HSE06@PBE run on SrCaSi (space group Pnma) finished: calculated energy band gap = 0.85 eV
PBE0 run on TaLiO3 (space group P4/mbm) (remark: doubtful: the step to a band edge, which was taken from another method's bands, may not hold here) finished: calculated energy band gap = 4.61 eV [measured: TaLiO3 (R3c): band gap 4.7 eV]
HSE06@PBE run on WMo2S6 (space group Cm), sheet, 1 layer finished: calculated energy band gap = 2.41 eV
DFT-PBEsol run on CsCl-type TlI (110) surface, 14.9 Å thick finished: calculated energy band gap = 1.47 eV [measured: bulk TlI (Cmcm): band gap 2.79 eV]
HSE06@PBE run on B1 KF finished: calculated energy band gap = 8.09 eV [measured: band gap 10.8 eV]
DFT-HSE06 run on antiperovskite PbCa3O finished: calculated energy band gap = 0.46 eV
DFT-PBEsol run on NiSi2 (space group Fm-3m), (111) surface, 15.6 Å film finished: calculated energy band gap = 0.00 eV
DFT-PBEsol run on AgZrGe (space group I4/mmm) finished: calculated energy band gap = 0.00 eV
PW91 run on hcp Ti (0001) surface, 6.9 Å thick finished: calculated energy band gap = 0.00 eV [measured: bulk Ti (P63/mmc): band gap 0 eV (a metal, no gap)]
revPBE run on Al4GaP3As2 (space group Imm2) finished: calculated energy band gap = 1.51 eV
DFT-HSE06 run on α-quartz SiO2 (space group P3221) finished: calculated energy band gap = 7.52 eV [measured: band gap 9.0 eV (quartz, approximate)]
DFT (LDA) run on GeSe2 (110) surface (space group I-42d), 15.0 Å thick finished: calculated energy band gap = 1.33 eV [measured: bulk GeSe2 (amorphous): optical gap 2.24 eV (298 K, approximate)]
DFT-PBEsol run on Al2In2Ba (010) surface (space group Imm2), 7.1 Å thick finished: calculated energy band gap = 0.00 eV
WC run on NbTiSi2 (010) surface (space group Immm), 8.9 Å thick finished: calculated energy band gap = 0.00 eV
SCAN run on Ti2SiGe (space group P-6m2) finished: calculated energy band gap = 0.00 eV
DFT (LDA) run on Ga2In3P4As (space group Imm2) finished: calculated energy band gap = 0.54 eV
revPBE run on Rh, (111) thin film, about 9 Å thick, with platinum in place of the outermost rhodium finished: calculated energy band gap = 0.00 eV
DFT-PBEsol run on Al4GeO8 (space group C2/m), (001) surface, 15.1 Å film finished: calculated energy band gap = 2.02 eV
DFT-r2SCAN run on TiSi, (010) thin film, about 8 Å thick, with tungsten in place of the outermost titanium finished: calculated energy band gap = 0.00 eV
DFT (LDA) run on In4Te3S, 2D slab finished: calculated energy band gap = 1.09 eV
PBE+rVV10L run on rutile GeO2 (001) surface (space group P4_2/mnm), 4.3 Å thick finished: calculated energy band gap = 0.56 eV [measured: bulk GeO2 (rutile, P42/mnm): band gap 4.68 eV]
rev-vdW-DF2 run on BeCl2 (space group P-3m1), sheet, 2 layers finished: calculated energy band gap = 5.86 eV
DFT-PBEsol run on CoReB (space group Pnma) finished: calculated energy band gap = 0.00 eV
HSE03 run on TiGeO4 (space group P63mc) finished: calculated energy band gap = 5.87 eV
MS2 run on CoPtGeSi (space group P21), (100) surface, 14.4 Å film finished: calculated energy band gap = 0.00 eV
HSEsol run on SnGe3N2Br2, sheet finished: calculated energy band gap = 1.33 eV
HSE06@PBE run on 2H-MoTe2 (space group P63/mmc), sheet, 1 layer finished: calculated energy band gap = 1.64 eV [measured: MoTe2 (P63/mmc): optical gap 1.1 eV (monolayer, direct)]
GW (G₀W₀@PBE) run on Ti3ZrO8 (space group C2/m) finished: calculated energy band gap = 3.14 eV
PBE+D3(BJ) run on wurtzite InAs (11-20) surface (space group P6_3mc), 6.5 Å thick finished: calculated energy band gap = 1.09 eV [measured: InAs (wurtzite, P63mc): band gap 0.44 eV (nanostructure, 300 K, polarized photocurrent spectroscopy)]
DFT-PBE run on NbN (110) surface (space group I4_1md), 7.1 Å thick (remark: doubtful: the gap is so narrow that the bands may be crossed or inverted) finished: calculated energy band gap = 0.10 eV [measured: bulk NbN (phase not stated): band gap 0 eV (a metal, no gap)]
HSE06@PBE run on zinc-blende CdTe (110) surface, 18.4 Å thick finished: calculated energy band gap = 1.84 eV [measured: bulk CdTe (F-43m): band gap 1.45 eV (298 K)]
DFT (LDA) run on Ti2CN (10-10) surface (space group P-3m1), 10.4 Å thick finished: calculated energy band gap = 0.00 eV